Calculated properties

TaW3Mo4 (Pmmm, orthorhombic), ε_biax = -1.5% in the (100) plane by DFT-PBEsol (remark: without LO-TO splitting) → ω_max(Γ) 283 cm⁻¹
SrCaPt3Zn (R3m, rhombohedral), at 15 gigapascals by PET-OMAD-S (machine-learned potential) (remark: without LO-TO splitting) → ω_max(Γ) 295 cm⁻¹
TaRe3S4Se4 (P3m1, trigonal) by rVV10 (remark: without LO-TO splitting) → ω_max(Γ) 379 cm⁻¹
MoAs2 (C2/m, monoclinic) by PET-OMAD-S (machine-learned potential) (remark: without LO-TO splitting) → ω_max(Γ) 295 cm⁻¹
Mg2BrI3 (Pm, monoclinic), -3% uniaxial deformation along [010] by rVV10 (remark: without LO-TO splitting) → ω_max(Γ) 265 cm⁻¹
zinc blende CdTe, +0.8% uniaxial deformation along [110] by hybrid DFT (HSE06) (remark: without LO-TO splitting) → ω_max(Γ) 136 cm⁻¹; vs expt.: unstrained CdTe (F-43m): highest zone-centre phonon 141 cm⁻¹ (Raman scattering)
In2Al3P5 (I-4m2, tetragonal), at 1 gigapascals by hybrid DFT (HSE06) (remark: without LO-TO splitting) → ω_max(Γ) 461 cm⁻¹
Y2PdAg (P4/mmm, tetragonal), ε_biax = -1% in the (110) plane by optPBE-vdW (remark: without LO-TO splitting) → ω_max(Γ) 169 cm⁻¹
AlVO4 (Fd-3m, cubic) by DFT-PBEsol (remark: without LO-TO splitting) → ω_max(Γ) 974 cm⁻¹
K2HgSnSe4 (I-42m, tetragonal) by PET-MAD-S 1.6 (machine-learned potential) (remark: without LO-TO splitting) → ω_max(Γ) 232 cm⁻¹
In2AlNAs2 (I-4m2, tetragonal) by DFT-PBEsol (remark: without LO-TO splitting) → ω_max(Γ) 418 cm⁻¹
CuAu-type InGaAs2, +2% uniaxial deformation along [001] by DFT-PBEsol (remark: without LO-TO splitting) → ω_max(Γ) 237 cm⁻¹
Ir3Ga2Al (P4/mmm, tetragonal) by DFT-PBEsol (remark: without LO-TO splitting) → ω_max(Γ) 376 cm⁻¹
CuIn (P63/mmc, hexagonal) by SevenNet-0 (machine-learned potential) (remark: without LO-TO splitting) → ω_max(Γ) 222 cm⁻¹
Mg6S2Te3Se (P1, triclinic) by SevenNet-l3i5+D3(BJ) (machine-learned potential) (remark: without LO-TO splitting) → ω_max(Γ) 340 cm⁻¹
CaPbScIn (F-43m, cubic) by optB88-vdW (remark: without LO-TO splitting) → ω_max(Γ) 168 cm⁻¹
NiCuGa (Amm2, orthorhombic) by hybrid DFT (HSE06) (remark: without LO-TO splitting) → ω_max(Γ) 314 cm⁻¹
Li2TlPO4 (I-42m, tetragonal) by HSEsol (remark: without LO-TO splitting) → ω_max(Γ) 1015 cm⁻¹
LaPbSbO6 (P312), -1% biaxial strain in the (11-20) plane by DFT-PBEsol (remark: without LO-TO splitting) → ω_max(Γ) 641 cm⁻¹
GeSn3 (I-42d) by GFN1-xTB (tight binding) (remark: without LO-TO splitting) → ω_max(Γ) 234 cm⁻¹
Zr2TaSn (Cmcm, orthorhombic) by MACE-MPA-0 (machine-learned potential) (remark: without LO-TO splitting) → ω_max(Γ) 198 cm⁻¹
Ta2Cu (I4/mmm, tetragonal) by N12 (remark: without LO-TO splitting) → ω_max(Γ) 203 cm⁻¹
In4AsSb3 (Pmm2, orthorhombic), ε_biax = +1% in the (001) plane by PET-OMat-S (machine-learned potential) (remark: without LO-TO splitting) → ω_max(Γ) 188 cm⁻¹
Cd2Zn2STe3 (Pm, monoclinic) by DFT (r2SCAN) (remark: without LO-TO splitting) → ω_max(Γ) 245 cm⁻¹